Experiment gives GdIr2 (Fd-3m) a formation enthalpy of -210 kJ/mol (powder, direct synthesis calorimetry). cubic Laves phase GdIr2 was studied in r2SCAN+D4, where its formation energy equals -0.83 eV/atom. Experiment gives ISbTe (C2/m) a volume of 34.63 Å³/atom (diffraction). Within optB86b-vdW, ISbTe (C2/m) is found to have a volume of 35.3 Å³/atom. As measured, KSb (P21/c) has a band gap of 0.9 eV. Within DD-RSH-CAM with spin-orbit coupling, KSb (P21/c) (on the r2SCAN+rVV10 structure) is found to have a calculated least direct gap of 1.45 eV. As measured, NaNiO2 (C2/m) has a bulk modulus of 119.6 GPa (monoclinic Jahn-Teller distorted layered, 290 K, high-pressure neutron powder diffraction). Within r2SCAN0, Reuss's bound, as under hydrostatic pressure, O'3-NaNiO2 (C2/m) is found to have a bulk modulus of 132 GPa. rock-salt OU was studied in vdW-DF-cx, where its formation energy equals -2.34 eV/atom. As measured, Ni (Fm-3m) has a C44 of 131.7 GPa (0 K). Within r2SCANh, face-centered cubic Ni is found to have an elastic constant C33 of 316 GPa, an elastic constant C44 of 133 GPa and an elastic constant C66 of 133 GPa. Within r2SCAN0, pyrite FeS2 is found to have a spin moment of Fe of 0.00 μB. When In0.5Al0.5P (zincblende random alloy, F-43m) is measured, the smallest direct gap is 2.6 eV (film, low-temperature optical absorption). Within r2SCAN+rVV10, InAlP2 (I-42d) is found to have a calculated band gap of 1.93 eV. Experiment gives Si2ON2 (Cmc21) a shear modulus of 92 GPa (ceramic, hot-pressed), a Young's modulus of 220 GPa (ceramic, hot-pressed) and a Poisson's ratio of 0.2 (ceramic, hot pressed with 5 wt% MgO, 99% dense). Within PBE+D3, Si2ON2 (Cmc21) is found to have an isotropic shear modulus of 93.0 GPa, an isotropic Young's modulus of 218 GPa, an isotropic Poisson's ratio of 0.175, an elastic constant C11 of 279 GPa, an elastic constant C12 of 55.9 GPa and an elastic constant C13 of 37.3 GPa. In experiments on Ba3S7Zr2 (P42/mnm), the band gap is 1.28 eV (single crystal, 295 K, photoluminescence peak). Ba3S7Zr2 (P42/mnm) was studied in B3LYP, where its calculated least direct gap equals 2.20 eV. Experimentally, EuSe (Fm-3m) has a saturation moment per atom of 3.35 μB (NaCl type, 0 K, ferromagnetic state in applied field). Within r2SCAN+D4, rock-salt EuSe is found to have a net magnetic moment of 3.50 μB/atom. livingstonite HgS8Sb4 was studied in RPBE (remark: it relaxed far from the starting structure), where its lattice constant a equals 28.562 Å, its lattice constant b equals 4.957 Å, its lattice constant c equals 30.946 Å and its cell angle β equals 102.64 degrees. As measured, AgCl (Fm-3m) has a C44 of 6.89 GPa (at a low temperature, from ultrasonic speeds of sound, on a single crystal). Within revTPSS, rock-salt AgCl (Fm-3m) is found to have an elastic constant C33 of 71.1 GPa, an elastic constant C44 of 2.3 GPa and an elastic constant C66 of 2.3 GPa. When Gd (P63/mmc) is measured, the shear modulus is 22.2 GPa (hcp), the Young's modulus is 54.8 GPa (CRC handbook value), the Poisson's ratio is 0.259 (α (hcp)), the C11 is 67.83 GPa (quoted from Palmer), the C12 is 24.99 GPa (hexagonal, single crystal, 298 K) and the C13 is 20.73 GPa (single crystal, 300 K). α-Gd was studied in optB88-vdW, where its isotropic shear modulus equals 22.5 GPa, its isotropic Young's modulus equals 56.2 GPa, its isotropic Poisson's ratio equals 0.246, its elastic constant C11 equals 70.8 GPa, its elastic constant C12 equals 25.2 GPa and its elastic constant C13 equals 16.8 GPa. When Ti2AlN (P63/mmc) is measured, the bulk modulus is 169 GPa (powder, synchrotron X-ray diffraction in a diamond anvil cell to about 50 GPa). Ti2AlN (P63/mmc) was studied in r2SCANh, where its bulk modulus equals 176 GPa. Measurements on Y2Mo4O15 (P21/c) find an optical gap of 3.5 eV (roughly, from a Tauc plot for an indirect gap, at an unstated temperature, by diffuse reflectance, on a powder). Y2Mo4O15 (P21/c) was studied in LAK, where its calculated band gap equals 3.81 eV. Experimentally, Re (P63/mmc) has a shear modulus of 179 GPa (hcp, 298 K), a Young's modulus of 469 GPa (297 K), a Poisson's ratio of 0.26 (polycrystal, 298 K), a C11 of 612.6 GPa (single crystal, 298 K), a C12 of 275.3 GPa (hexagonal, single crystal, 298 K) and a C13 of 195.9 GPa (hexagonal, single crystal, 293 K, ultrasonic). hcp Re (P63/mmc) was studied in vdW-DF2, where its isotropic shear modulus equals 147 GPa, its isotropic Young's modulus equals 380 GPa, its isotropic Poisson's ratio equals 0.294, its elastic constant C11 equals 514 GPa, its elastic constant C12 equals 223 GPa and its elastic constant C13 equals 182 GPa. In the lab, ReSi (P213) shows a volume of 13.61 Å³/atom (diffraction). Within PET-OMat (a learned potential that was trained on PBE), at its own relaxed structure and not DFT's, FeSi-type ReSi is found to have a volume of 13.9 Å³/atom. In the lab, HfNiSn (F-43m) shows a band gap of 0.22 eV (half-Heusler, approximate, undoped). Within RPBE, half-Heusler HfNiSn (F-43m) is found to have a calculated band gap of 0.38 eV. As measured, La2S3 (Pnma) has a formation enthalpy of -1184.1 kJ/mol, or -2.4545 eV/atom (rhomb, 298 K). La2S3 (Pnma) was studied in vdW-DF2, where its formation energy equals -2.41 eV/atom. Na2O13Ti6 (C2/m) was studied in HSE06+D3, where its lattice constant a equals 14.884 Å, its lattice constant b equals 3.698 Å, its lattice constant c equals 9.107 Å and its cell angle β equals 98.77 degrees. half-Heusler ZrCoSb (F-43m) was studied in MS2, where its calculated band gap equals 1.12 eV. Measurements on B6Ce (Pm-3m) find an ordered moment of 0.7 μB (CaB6 type, for Ce, 1.3 K). B6Ce (Pm-3m) was studied in HSE06+D3, where its spin moment of Ce equals 0.99 μB. Ba2InSmTe5 (Cmc21) was studied in r2SCANh (remark: 4f levels left out), where its calculated least direct gap equals 1.54 eV.